First-principles data

Cs2Li4ReO6 in P-3m1 / DFT-PBEsol / bulk modulus: 60 GPa
Al$_{4}$MnPd$_{5}$ in P4/mmm / MS-B86bl (remark: not the ground state) / magnetic moment: 0.4 μB per atom
C$_{4}$H$_{9}$NO$_{3}$ in P2$_{1}$2$_{1}$2$_{1}$ / HSE06+D3 (remark: doubtful) / hole mass (harmonic mean over directions): 2.221 m_e
CrPSe$_{4}$ in C2/m / r2SCAN+rVV10 / mean distance from the Cr site to its 6 nearest neighbours: 2.491 Å
FeCoPtNi in P2/m, -1% biaxial strain in the (100) plane / PET-OMat-S (machine-learned potential) / volume: 12 Å³ per atom
CoNi$_{3}$Si$_{4}$ in Pmc2$_{1}$, -1.5% biaxial strain in the (001) plane / DFT-r2SCAN / lattice constant a: 6.391 Å / lattice constant b: 5.575 Å / lattice constant c: 5.213 Å / density: 6.211 g/cm³ / mean distance to the nearest neighbour: 2.252 Å / shortest distance from Ni to its first shell of neighbours: 2.259 Å
ordered MgS$_{0.5}$Te$_{0.5}$ in Cm / DFT-HSE06 / calculated band gap: 2.3 eV
Mg$_{7}$CuO$_{8}$ in R$\bar{3}$m, at 5 GPa / DFT-PBEsol / magnetic moment: 0.1 μB per atom
Ga4AlSb5 in Cm, -0.75% uniaxial strain along [0001] / DFT-r2SCAN / calculated band gap: 0.5 eV; vs experiment: Al0.2Ga0.8Sb (alloy, F-43m): band gap 0.94 eV (300 K, cast ingot, p-type 8.6e17 to 2.8e18 cm-3, optical)
LiHfIrGe in F$\bar{4}$3m / DFT-r2SCAN (remark: without LO-TO splitting) / highest zone-center phonon: 397 cm⁻¹
Cs4RbAuO2Te in P4/mmm / DFT-r2SCAN (remark: doubtful) / hole mass (harmonic mean over directions): 1.868 m_e
Rb3Na3Cd6AsP5 in P31m / DFT-PBEsol / volume: 25 Å³ per atom
Ta$_{2}$AlC MAX phase in P6$_{3}$/mmc, at 5 GPa / CHGNet 0.3.0 (machine-learned potential) / volume: 14 Å³ per atom
ordered Cd$_{0.25}$Hg$_{0.25}$Zn$_{0.5}$S in I$\bar{4}$2m, +1% uniaxial strain along [001] / DFT-HSE06 / calculated smallest direct gap: 2.012 eV / energy relative to the unstrained cell: 0.251 meV/atom / uniaxial stress, positive in tension: 0.422 GPa
β-KrF$_{2}$, at 1 GPa / rev-vdW-DF2 / calculated band gap: 2.4 eV
TiPt$_{3}$S$_{3}$Te$_{4}$Se in Cm, +1.6% biaxial strain in the (100) plane / r2SCAN+D3(BJ) / volume: 23 Å³ per atom
BaPd5 in P6/mmm / LAK / calculated band gap: 0.0 eV
Mn$_{7}$Ni in Pmmm, +3% biaxial strain in the (001) plane / SevenNet-0 (machine-learned potential) / volume: 11 Å³ per atom
Nb3Zr3VBi2 in P-62m / HSE12 / calculated band gap: 0.0 eV
V$_{2}$WMo$_{2}$ in R$\bar{3}$m / PET-OMat-S (machine-learned potential) / elastic constant C44: 90.30 GPa / Poisson's ratio (Hill average): 0.357 / longitudinal speed of sound in a polycrystal: 5.580 km/s / transverse speed of sound in a polycrystal: 2.634 km/s / elastic Debye temperature: 358.9 K
CuAlSnSe4 in Imma / TPSSh / calculated band gap: 0.7 eV; vs experiment: CuAlSnSe4 (tetragonal): band gap 1.9 eV
Ca$_{5}$MgTe$_{5}$S in Cm / PET-OMat-S+D3(BJ) (machine-learned potential) / volume: 29 Å³ per atom
C$_{8}$H$_{12}$O$_{4}$ in P$\bar{1}$ / r2SCAN0 / calculated band gap: 6.0 eV
ordered Ta$_{0.2}$Nb$_{0.8}$ in C2/m / r2SCAN+rVV10 / density of states within about 0.2 eV of the Fermi level: 1.405 states/eV per atom
Ir$_{6}$NiRu in Cmmm, -1.2% biaxial strain in the (001) plane / MACE-MPA-0 (machine-learned potential) / energy relative to the unstrained cell: 9.943 meV/atom / mean in-plane stress, positive in tension: -9.558 GPa
La$_{2}$O$_{3}$ in Pnma / DFT-PBEsol / volume: 15 Å³ per atom; vs experiment: La2O3 (Ia-3): volume 18.62 Å³/atom (diffraction)
Al$_{2}$Te$_{3}$ in I4$_{1}$md / DFT-PBEsol / volume: 35 Å³ per atom
Ti$_{4}$Mo in R$\bar{3}$m / DFT (LDA) / density of states within about 0.2 eV of the Fermi level: 1.161 states/eV per atom
NbFe$_{2}$Co$_{8}$ in C2/m / DFT-PBEsol / density of states within about 0.4 eV of the Fermi level: 1.173 states/eV per atom / spin polarisation near the Fermi level: -28.77 % / largest spin moment on one atom: 2.430 μB
LaCoO$_{3}$ in Imma / DFT-PBEsol / bulk modulus: 158 GPa; vs experiment: LaCoO3 (R-3c): bulk modulus 134 GPa (powder, 120 K, neutron diffraction to 6 GPa)
Zr$_{2}$PdCu$_{3}$Al$_{2}$ in P3m1 / DFT-PBEsol / density of states within about 0.2 eV of the Fermi level: 0.414 states/eV per atom
vacancy-ordered double perovskite Cs2PtCl6, +1.6% [110] uniaxial strain / DFT-PBEsol / density: 4.188 g/cm³ / mean distance to the nearest neighbour: 2.608 Å / shortest distance from Pt to its first shell of neighbours: 2.323 Å / longest distance from Pt to its first shell of neighbours: 2.323 Å / mean transverse strain: -0.401 %; vs experiment: unstrained Cs2PtCl6 (Fm-3m): density 4.197 g/cm³